DFT results

r2SCAN+U run on lithium nickelate [C2] finished: formation energy from the elements = -1.50 eV/atom [measured: LiNiO2 (R-3m): formation enthalpy = -593.2 kJ/mol (powder, 298 K, high-temperature oxide melt drop solution calorimetry)]